Simulation summary

* 3R-MoS2 (space group R3m): r²SCAN hole eff. mass (directional harmonic avg.) 0.648 m0 [observed: MoS2 (2H, P63/mmc): hole mass = 0.8 m_e (in the basal plane, 20 K, ARPES)]
* SnReS4 (space group P-6m2), +3% uniaxial strain along [1-100]: optB88-vdW DOS within ~0.2 eV of EF 0.329 states/eV per atom
* paraelectric CsH2PO4, -1.5% uniaxial strain along [001]: AM05 atomic volume 15 Å3/atom [observed: unstrained CsH2PO4 (P21/m): volume = 14.67 Å³/atom (diffraction)]
* monoclinic ordered Cd0.75Zn0.25Te (space group No. 8), -1.5% biaxial strain in the (001) plane: GLLB-SC hole eff. mass (directional harmonic avg.) 0.254 m0
* rhombohedral ordered Cd3P1.5As0.5 (space group No. 166): GGA-PBEsol enthalpy of formation 0.1 eV/atom
* trigonal tin silicide (Sn7Si5) (space group No. 156): GGA-PBEsol lattice constant a 4.248 Å, c 21.46 Å, crystallographic density Dx 4.808 g/cc, nearest-neighbor distance averaged over all atoms 2.588 Å, d_min(Sn–first shell) 2.599 Å, largest Sn–ligand distance in the first coordination shell 2.785 Å
* orthorhombic AgNbO2S (space group No. 46): GGA-PBE hole eff. mass (directional harmonic avg.) 1.183 m0
* trigonal hafnium zirconium titanium nitride (HfZrTiN3) (space group No. 156), -3% biaxial strain in the (0001) plane: WC DOS within ~0.2 eV of EF 0.320 states/eV per atom
* titanium tin sulfide (TiSnS4), sheet, -1.5% uniaxial strain along a shortest lattice vector: MACE-MPA-0 (machine-learned potential) ΔE vs. the undeformed cell 1.902 meV/atom, uniaxial stress (tension positive) -1.091 N/m
* tetragonal erbium cobalt germanide (ErCo4Ge2) (space group No. 136): GGA-PBE atomic volume 14 Å3/atom
* GeSe, sheet: GGA-PBE computed band gap 0.9 eV
* orthorhombic hafnium molybdenum titanium oxide (HfMoTi2O8) (space group No. 35): HSE total magnetic moment per atom 0.2 μB/atom
* PbSrCrBiSe6 (space group F-43m): GGA-PBE crystallographic density Dx 5.988 g/cc, nearest-neighbor distance averaged over all atoms 2.729 Å, lattice constant a 10.45 Å, avg. NN distance at the Pb site (12 neighbors) 3.700 Å
* ordered GeS0.5Se0.5, sheet, +2% biaxial strain in its plane: r²SCAN (remark: doubtful: it relaxed to a cell whose proportions differ from the given one's by over 8%) CBM depth below vacuum 3.2 eV
* AuPdSn2 (space group P-3m1): LDA crystallographic density Dx 10.97 g/cc, nearest-neighbor distance averaged over all atoms 2.733 Å, lattice constant a 4.116 Å, c 5.578 Å, avg. NN distance at the Pd site (8 neighbors) 2.733 Å
* trigonal PbSi5Ge6 (space group No. 156), +1.5% uniaxial strain along [0001]: r²SCAN atomic volume 23 Å3/atom
* YSc2In3N6 (space group Cm): GGA-PBE (remark: doubtful) hole eff. mass (directional harmonic avg.) 0.605 m0
* thortveitite-type In2Ge2O7 (space group C2/m), +1.8% shear strain between [100] and [010]: MACE-MPA-0 (machine-learned potential) ΔE vs. the undeformed cell 0.629 meV/atom, shear stress 0.829 GPa
* Ga6Te3Se2S, sheet, +6% uniaxial strain along a shortest lattice vector, other dimensions held: PBE0 computed band gap 2.2 eV
* calcium chloride (CaCl2), sheet, +1.5% uniaxial strain in its plane, at right angles to a shortest lattice vector: GGA-PBEsol IP 8.1 eV
* hexagonal intermetallic HfTaFe4 (space group No. 186), -0.75% biaxial strain in the (0001) plane: PET-OMat-S (machine-learned potential) ΔE vs. the undeformed cell 0.893 meV/atom, mean in-plane normal stress in the tension-positive convention -1.423 GPa
* SrCaRu2O6 (space group P4/mmm): GGA-PBE total magnetic moment per atom 0.4 μB/atom
* Ba2AgSb (space group Fm-3m), -1% biaxial strain in the (110) plane: GGA-PBE crystallographic density Dx 5.832 g/cc, nearest-neighbor distance averaged over all atoms 3.578 Å, d_min(Sb–first shell) 3.583 Å, largest Sb–ligand distance in the first coordination shell 3.616 Å, relative change in the (110) interplanar spacing 0.674 %
* KInSn (space group F-43m): PBE+D3(BJ) atomic volume 33 Å3/atom